Calculated properties

Crystal, Symmetry, System, experiment, Theory, Calculated electronic band gap [eV]
In₂Ga₂AlP₅, No. 8, -, -, B3LYP, 2.46
GaAl₂N₃(010) slab, No. 44, 9.4 Å thick film, "GaAl2N3 (alloy, P63mc): band gap 4.87 eV (film, optical transmittance and reflectance)", HSE06@PBE, 3.53
yellow-phase CsPbI₃(010) slab, -, 7.1 Å thick film, -, GGA-PBEsol, 2.47
ordered GeS₀.₅Se₀.₅(010) slab, No. 8, 7.7 Å thick film, "bulk GeS0.5Se0.5 (alloy, Pnma): band gap 1.38 eV (polarised absorption and photoreflectance)", GGA-PBEsol, 0.77
Mo2AsP, Pmn21, "(100) surface, 9.8 Å film", -, GGA-PBEsol, 0.00
zinc-blende BP, F-43m, -, band gap 2.0 eV (zinc blende), GW (G0W0 from PBE), 1.94
Sr₂OS(112̄0) slab, No. 166, 5.9 Å thick film, -, GGA-PBE, 1.54
chalcopyrite LiInSe₂, -, -, LiInSe2 (Pna21): band gap 2.86 eV, PBEsol+D3(BJ), 1.63